Calculated properties

Within DFT-PBEsol, Ag3NbS4 [I-43m] is found to have a softest optical mode frequency at q = 0 (negative if unstable) of 30.69 1/cm and a refractive index difference ne − no of 0.000.

Within DFT-PBEsol, intermetallic Hf5Ni3 [P4/mmm] (remark: without LO-TO splitting) is found to have a highest phonon wavenumber at q = 0 (without LO–TO splitting) of 166 1/cm.

intermetallic Mg2Y2HgAu3 [I4mm] was studied in vdW-DF, where its computed VBM–CBM gap equals 0.0 eV.

Within GFN1-xTB (tight binding), WNbZrSnS8 [P-1] is found to have a bulk modulus B0 of 31 GPa.

Within DFT-r2SCAN, Ba2LiAuAs2 [P-6m2] (+2% biaxial strain in the (10-10) plane, other dimensions held) is found to have a DOS near EF (about ±0.2 eV) of 0.024 states/eV per atom, an E(ε) − E(0) of 7.220 meV/atom and an average of the two in-plane principal stresses (tension taken as positive) of 2.021 GPa.

InNiF6 (indium nickel fluoride) [R-3] (uniaxial strain ε = +3% along [0001]) was studied in DFT-r2SCAN (remark: without LO-TO splitting), where its highest phonon wavenumber at q = 0 (without LO–TO splitting) equals 591 1/cm.

ordered Cd0.8Hg0.2S [I-4] was studied in PET-OMAD-S (machine-learned potential), where its second-order elastic constant C44 equals 24.72 GPa, its ν_VRH equals 0.374, its polycrystalline P-wave velocity equals 3.885 km/s, its S-wave velocity of the polycrystalline material equals 1.743 km/s and its elastic Debye temperature θD equals 200.6 K.

YScO2S [P4mm] was studied in DFT-r2SCAN, where its CBM effective mass equals 0.85 m_e.

Within DFT-PBEsol, GaAl2Sb3 [P3m1] (at 2 GPa) is found to have a softest optical mode frequency at q = 0 (negative if unstable) of 40.55 1/cm, a mean phonon thermal conductivity κph at a temperature of 300 K of 29.21 W/m·K, a lattice thermal conductivity perpendicular to the c axis at 300 K of 30.16 W/m·K, a κL along the c axis at 300 K of 27.31 W/m·K and an orientation-averaged phonon thermal conductivity at 300 K for isotopically pure material of 29.79 W/m·K.

InGa3P2Sb2 [Pm] was studied in DFT-r2SCAN, where its atomic volume equals 26 Å^3/atom.

ScTiSi (scandium titanium silicide) [P4/nmm] was studied in PET-OMat-S (machine-learned potential), where its modulus of rigidity (Hill average) equals 49.91 GPa, its modulus of elasticity (Hill average) equals 127.8 GPa, its second-order elastic constant C11 equals 138.9 GPa, its second-order elastic constant C12 equals 88.14 GPa, its second-order elastic constant C13 equals 54.15 GPa and its second-order elastic constant C33 equals 204.6 GPa.

intermetallic SrMgZn2Ga [Imm2] was studied in DFT-r2SCAN, where its total EPC strength λ equals 0.508 and its mean free path of electrons at 300 K equals 6.574 nm.

Sr3Ca5N4Se [Cm] was studied in DFT-r2SCAN, where its CBM effective mass equals 1.30 m_e.

When Si0.5Ge0.5 (alloy, amorphous) is measured, the optical gap is 1.43 eV (film, hydrogenated a-Si,Ge:H, about 50 at.% Ge, magnetron sputtered, Tauc plot). Within DFT (LDA), SiGe [P-6m2] (at 3 GPa) is found to have a computed VBM–CBM gap of 0.2 eV.

Within rVV10, PtS2Cl2 [C2/m] (uniaxial strain ε = +2.4% along [010]) is found to have an atomic volume of 22 Å^3/atom.

Experiment gives SiO2 (P3221) a volume of 12.55 Å³/atom (diffraction). SiO2 [P21/c] was studied in optPBE-vdW, where its atomic volume equals 14 Å^3/atom.

Within HSE06+D3(BJ), SNF [P-421c] (4 GPa) is found to have a computed VBM–CBM gap of 4.7 eV.

Within PET-MAD-S 1.6 (machine-learned potential), Mg2CdZn2O5 (magnesium cadmium zinc oxide) [R-3m] is found to have a bulk modulus B0 of 164 GPa.

Within DFT (LDA), Hf2AlN (hafnium aluminum nitride) [R-3m] (remark: doubtful: it includes the strain energy of another functional's geometry) is found to have a heat of formation of -1.4 eV per atom.

Within DFT-PBEsol, ordered Mg0.5Zn0.5O [R3m] ((10-10) biaxial strain, ε = +2.4%) is found to have an atomic volume of 12 Å^3/atom.

Within optB88-vdW, intermetallic RhCu [Pm-3m] (remark: without LO-TO splitting) is found to have a highest phonon wavenumber at q = 0 (without LO–TO splitting) of 227 1/cm.

ordered In0.5Al0.5Sb [P3m1] ((11-20) biaxial strain, ε = +4.5%) was studied in PET-MAD-S 1.6 (machine-learned potential), where its E(ε) − E(0) equals 34.84 meV/atom and its average of the two in-plane principal stresses (tension taken as positive) equals 3.740 GPa.

Within DFT-PBEsol, intermetallic Al7Sn3 [C2/m] is found to have a mean bond length between the Al site and its 12 nearest neighbours of 3.025 Å.

Cu8SnSi [P4/m] was studied in DFT-HSE06, where its atomic volume equals 13 Å^3/atom.

Within DFT-r2SCAN, Mg2ZrO4 (magnesium zirconium oxide) [Imma] is found to have a softest optical mode frequency at q = 0 (negative if unstable) of 96.18 1/cm, a ⟨ε∞⟩ of 3.444 and a long-wavelength index of refraction (isotropic average) of 1.856.

intermetallic Zr4ZnAg3In4 [Imm2] was studied in DFT-HSE06, where its DOS near EF (about ±0.4 eV) equals 0.514 states/eV per atom and its enthalpy of mixing ΔH_mix from the P63/mmc end members ZrAgIn and ZrZnIn equals 1.013 meV/atom.

intermetallic Cd3Nd [Fm-3m] was studied in DFT-r2SCAN (remark: not the ground state), where its atomic volume equals 24 Å^3/atom.

CdZn6Te7 [R3m] was studied in DFT-r2SCAN, where its softest optical mode frequency at q = 0 (negative if unstable) equals 21.66 1/cm, its mean phonon thermal conductivity κph at a temperature of 300 K equals 7.563 W/m·K, its lattice thermal conductivity perpendicular to the c axis at 300 K equals 8.390 W/m·K, its κL along the c axis at 300 K equals 5.909 W/m·K and its orientation-averaged phonon thermal conductivity at 300 K for isotopically pure material equals 7.801 W/m·K.

Within DFT-PBEsol, Cs2Na2OAt2 [I4/mmm] (remark: doubtful) is found to have a ⟨ε∞⟩ of 3.781 and a long-wavelength index of refraction (isotropic average) of 1.944.

Within SevenNet-l3i5 (machine-learned potential), BeS [P42/mnm] (-0.5% uniaxial strain along [001]) is found to have an E(ε) − E(0) of 0.184 meV/atom and a longitudinal stress in uniaxial tension (+) or compression (−) of -0.777 GPa.

Within PET-MAD-S 1.6+D3(BJ) (machine-learned potential), HfTi3Sn2C6 (hafnium titanium tin carbide) [P3m1] is found to have an atomic volume of 14 Å^3/atom.

L12 Pt3Sn was studied in PBEsol+SOC, where its DOS near EF (about ±0.2 eV) equals 0.342 states/eV per atom and its avg. Fermi velocity vF equals 2.460 10⁵ m/s.